Volume: calculated and measured

Ba(ClO3)2·H2O (C2/c): calculated: r2SCAN 13.73 Å³/atom; r2SCAN+rVV10 13.35 Å³/atom | measured: 13.68 Å³/atom (diffraction)
C9H7BrN2O4 (P21): calculated: r2SCAN+rVV10 10.59 Å³/atom | measured: 11.39 Å³/atom (296 K, diffraction)
Ba14Cu2In4N7 (P2/m): calculated: r2SCAN+rVV10 29.05 Å³/atom | measured: 29.25 Å³/atom (293 K, diffraction)
alabandite (MnS): calculated: PBE0 17.64 Å³/atom; SCAN 17.1 Å³/atom; RPBE 17.66 Å³/atom; HSE06 17.63 Å³/atom; r2SCAN 17.25 Å³/atom | measured: 17.82 Å³/atom (diffraction)
Ag2F (P-3m1): calculated: r2SCAN+rVV10 14.54 Å³/atom; PET-OMAD-S (machine-learned potential) 14.34 Å³/atom; SevenNet-l3i5 (machine-learned potential) 15.64 Å³/atom; PET-MAD-S 1.6 (machine-learned potential) 14.84 Å³/atom; LDA 13.69 Å³/atom | measured: 14.56 Å³/atom (diffraction)
AgBi3S5 (C2/m): calculated: r2SCAN 25.03 Å³/atom; LDA 23.23 Å³/atom; PBE 25.66 Å³/atom; PBEsol 23.96 Å³/atom; HSE06 25.16 Å³/atom | measured: 24.46 Å³/atom (diffraction); 24.56 Å³/atom (293 K, diffraction)
Yb5Ge3 (P63/mcm): calculated: r2SCAN 25.81 Å³/atom | measured: 24.80 Å³/atom (diffraction)
GaCrSe3 (Pnma): calculated: r2SCAN 24.13 Å³/atom; r2SCAN+rVV10 23.56 Å³/atom; PBE 24.71 Å³/atom | measured: 23.41 Å³/atom (diffraction)
Mg3Pd (P63cm): calculated: r2SCAN 19.19 Å³/atom | measured: 19.39 Å³/atom (293 K, diffraction)
PrOCl (P4/nmm): calculated: PET-OMat-S (machine-learned potential) 19.3 Å³/atom; PBEsol 17.78 Å³/atom; LDA 17.09 Å³/atom; SevenNet-0 (machine-learned potential) 19.4 Å³/atom | measured: 18.63 Å³/atom (diffraction)
octafluoronaphthalene (C10F8): calculated: HSE06+D3(BJ) 12.78 Å³/atom; rVV10 11.98 Å³/atom; PET-OMat-S+D3(BJ) (machine-learned potential) 13.07 Å³/atom; LDA 11.1 Å³/atom; PBEsol+D3(BJ) 11.17 Å³/atom | measured: 11.76 Å³/atom (100 K, diffraction)
kolbeckite (ScPO4·2H2O): calculated: r2SCAN+rVV10 10.2 Å³/atom; the RPA on the volume (on r2SCAN's orbitals) 10.32 Å³/atom; r2SCAN 10.36 Å³/atom | measured: 10.27 Å³/atom (293 K, diffraction)